Calculations on Si-III (+2.4% strain applied along the [001] axis) with HISS yield a cell volume per atom of 18.3 Å^3/atom. When unstrained Si (Ia-3) is measured, the volume is 18.26 Å³/atom (diffraction).
Calculations on Ag₂SnSe₂Te (Cmc2₁) (P = 1 GPa) with PBE0-1/3 yield a cell volume per atom of 29.0 Å^3/atom.
Calculations on AgAu (Pmma) with EAM (force field) yield a cell volume per atom of 16.9 Å^3/atom.
With HSE06, we obtain for MgGa2SSe3 (P1) (-1% uniaxial strain along [001]) a cell volume per atom of 24.8 Å^3/atom.